Relaxed structures from a DFT study of rutile GeO2 (P42/mnm) with F on 1.04% of the O sites (7.5×10²⁰ cm⁻³); periodic array of neutral dopants, at the undoped r2SCAN lattice

They can include metastable forms, forms that only their symmetry keeps from distorting, and reference structures, such as a clean host or a free molecule. Many lattices were held, and may come from another functional.

A doped cell (1 F, 48 Ge and 95 O atoms), relaxed in r2SCAN on the undoped crystal's lattice:
144
Lattice="8.8233 0 8.6103 0 8.8233 8.6103 0 -8.8233 8.6103" pbc="T T T"
Ge 0.006 0.006 2.867
O 1.364 1.364 2.865
Ge 2.205 -2.206 4.303
O 0.861 -0.852 4.301
O 3.551 0.859 4.311
Ge 2.201 2.201 4.338
O 0.859 3.551 4.311
Ge 0 -4.416 5.736
O 1.35 -3.072 5.738
O 3.063 -1.352 5.74
Ge -0.001 -0.001 5.742
Ge 4.412 -0.002 5.743
O 1.346 1.346 5.753
O 0.873 -5.297 7.182
O 3.546 -3.568 7.171
Ge 2.203 -2.207 7.174
O 0.856 -0.861 7.176
O 5.267 -0.868 7.175
O 3.556 0.855 7.178
Ge 2.208 2.208 7.184
O 0.855 3.556 7.178
F 1.335 -7.489 8.61
O 3.042 -5.781 8.61
Ge 0.004 -4.411 8.61
Ge 4.42 -4.404 8.61
O 1.352 -3.074 8.61
O 5.747 -3.077 8.61
O 3.064 -1.357 8.61
O 7.428 -1.395 8.61
Ge 8.703 -0.12 8.61
Ge 0 0 8.61
Ge 4.407 -0.005 8.61
O 1.348 1.348 8.61
O 5.767 1.34 8.61
O 3.066 3.066 8.61
O 1.34 5.767 8.61
O 0.873 -5.297 10.039
O 3.546 -3.568 10.049
Ge 2.203 -2.207 10.047
O 0.856 -0.861 10.045
O 5.267 -0.868 10.045
O 3.556 0.855 10.043
O 7.982 0.859 10.023
Ge 2.208 2.208 10.037
Ge 6.614 2.211 10.042
O 0.855 3.556 10.043
O 5.273 3.557 10.043
O 3.557 5.273 10.043
Ge 2.211 6.614 10.042
O 0.859 7.982 10.023
Ge 2.281 -6.542 10.126
Ge 6.592 -2.231 10.063
O 3.089 -5.734 11.534
Ge 0 -4.416 11.485
Ge 4.429 -4.394 11.495
O 1.35 -3.072 11.482
O 5.759 -3.064 11.494
O 3.063 -1.352 11.481
O 7.476 -1.348 11.473
Ge -0.001 -0.001 11.479
Ge 4.412 -0.002 11.478
O 1.346 1.346 11.468
O 5.767 1.343 11.475
O 3.065 3.065 11.468
O 7.486 3.054 11.475
Ge 4.416 4.416 11.475
O 1.343 5.767 11.475
O 5.765 5.765 11.475
O 3.054 7.486 11.475
Ge 6.618 -6.618 12.918
O 5.28 -5.262 12.926
O 7.965 -3.554 12.915
O 3.561 -3.543 12.926
Ge 2.205 -2.206 12.918
Ge 6.627 -2.196 12.924
O 0.861 -0.852 12.92
O 5.269 -0.858 12.915
O 3.551 0.859 12.909
O 7.971 0.861 12.911
Ge 2.201 2.201 12.882
Ge 6.618 2.205 12.913
O 0.859 3.551 12.909
O 5.28 3.561 12.905
O 3.561 5.28 12.905
O 7.965 5.269 12.916
O 5.269 7.965 12.916
Ge 4.408 0 14.346
O 5.751 1.35 14.349
O 3.089 3.089 14.296
Ge 4.429 4.429 14.336
O 5.759 5.759 14.337
O 5.767 -7.481 14.356
O 3.065 -5.758 14.363
O 7.486 -5.769 14.356
Ge 4.416 -4.407 14.356
O 1.343 -3.056 14.356
O 5.765 -3.058 14.355
O 3.054 -1.338 14.356
O 7.479 -1.345 14.356
Ge 0.006 0.006 14.354
O 1.364 1.364 14.356
O 7.471 3.063 14.35
Ge 8.821 4.412 14.353
Ge 2.281 2.281 15.704
O 7.982 -7.965 15.808
Ge 6.614 -6.613 15.789
O 5.273 -5.266 15.788
O 3.557 -3.55 15.788
O 7.976 -3.562 15.785
Ge 2.211 -2.209 15.789
Ge 6.619 -2.205 15.788
O 0.859 -0.841 15.808
O 5.261 -0.847 15.785
O 3.526 0.873 15.792
O 7.962 0.856 15.786
Ge 6.617 2.203 15.784
O 5.255 3.546 15.782
O 7.955 5.267 15.786
Ge 6.592 6.592 15.768
O 7.483 -5.76 17.221
Ge 4.414 -4.41 17.221
O 5.762 -3.061 17.221
O 3.064 -1.34 17.221
O 7.474 -1.349 17.221
Ge 4.413 0.004 17.221
O 5.749 1.352 17.221
O 7.467 3.064 17.221
Ge 8.818 4.407 17.221
O 3.526 0.873 18.649
O 7.976 -3.562 18.656
Ge 6.619 -2.205 18.653
O 5.261 -0.847 18.656
O 7.962 0.856 18.655
Ge 6.617 2.203 18.657
O 5.255 3.546 18.659
O 7.955 5.267 18.655
O 7.479 -1.345 20.085
Ge 4.408 0 20.095
O 5.751 1.35 20.092
O 7.471 3.063 20.091
Ge 8.821 4.412 20.088
Ge 6.627 -2.196 21.517
O 7.971 0.861 21.53
O 7.476 -1.348 22.968
